{"formula": "Zr4YN4", "sg": "I4/m, tetragonal", "xc": "r2SCAN meta-GGA", "incompressibility [GPa]": 199}
{"formula": "Mo2SmKO8", "sg": "I-4, tetragonal", "xc": "r2SCAN meta-GGA", "incompressibility [GPa]": 82}
{"formula": "Y3Sb2Te", "sg": "P-3m1, trigonal", "xc": "r2SCAN meta-GGA", "incompressibility [GPa]": 63}
{"formula": "SiSeS", "sg": "P2_1/c, monoclinic", "xc": "r2SCAN+D4", "incompressibility [GPa]": 17}
{"formula": "Al5Ir2Ac", "sg": "Immm, orthorhombic", "xc": "r2SCAN+rVV10", "incompressibility [GPa]": 96}
{"formula": "scrutinyite-type stannic oxide", "xc": "r2SCAN+rVV10", "incompressibility [GPa]": 204, "experiment": "bulk modulus 208 GPa (powder, X-ray diffraction in a diamond anvil cell)"}
{"formula": "NiTaP2", "sg": "Pnma, orthorhombic", "xc": "r2SCAN meta-GGA", "incompressibility [GPa]": 194}
{"formula": "Ag2O3 (disilver trioxide)", "sg": "Fdd2, orthorhombic", "xc": "r2SCAN meta-GGA", "incompressibility [GPa]": 95}
{"formula": "BaGa2GeS6 (BGGS)", "sg": "P1, triclinic", "xc": "r2SCAN meta-GGA", "incompressibility [GPa]": 35}
{"formula": "Cu4NaS4", "sg": "P-3m1, trigonal", "xc": "r2SCAN meta-GGA", "incompressibility [GPa]": 66}
{"formula": "Ni4NaAs3", "sg": "P4/mmm, tetragonal", "xc": "r2SCAN meta-GGA", "incompressibility [GPa]": 105}
{"formula": "stannite CCdTS", "xc": "r2SCAN meta-GGA", "incompressibility [GPa]": 72}
{"formula": "AsSeS", "sg": "C2/m, monoclinic", "xc": "r2SCAN+D4", "incompressibility [GPa]": 28}
{"formula": "Al2SiTe", "sg": "I-42d, tetragonal", "xc": "r2SCAN+rVV10", "incompressibility [GPa]": 60}
{"formula": "CuEr5S4", "sg": "I4/m, tetragonal", "xc": "r2SCAN+rVV10", "incompressibility [GPa]": 97}
{"formula": "Ag2Nb4O11", "sg": "Cc", "xc": "r2SCAN meta-GGA", "incompressibility [GPa]": 146}
{"formula": "Zn2CdO3", "sg": "Cc, monoclinic", "xc": "r2SCAN meta-GGA", "incompressibility [GPa]": 133}
{"formula": "Ho2C2Te", "sg": "C2/c, monoclinic", "xc": "r2SCAN meta-GGA", "incompressibility [GPa]": 82}
{"formula": "Sn2InNa", "sg": "P2_12_12_1, orthorhombic", "xc": "r2SCAN meta-GGA", "incompressibility [GPa]": 35}
{"formula": "VAgOF4", "sg": "P2_1/c, monoclinic", "xc": "r2SCAN+rVV10", "incompressibility [GPa]": 36}
{"formula": "Nb6KSe8", "sg": "P-6, hexagonal", "xc": "r2SCAN meta-GGA", "incompressibility [GPa]": 84}
{"formula": "Rh2CuTe4", "sg": "Fd-3m, cubic", "xc": "r2SCAN meta-GGA", "incompressibility [GPa]": 82}
{"formula": "RuNb2B2", "sg": "P4/mnc, tetragonal", "xc": "r2SCAN meta-GGA", "incompressibility [GPa]": 283}
{"formula": "Pd4Sc3Ge4", "sg": "Immm, orthorhombic", "xc": "r2SCAN+rVV10", "incompressibility [GPa]": 139}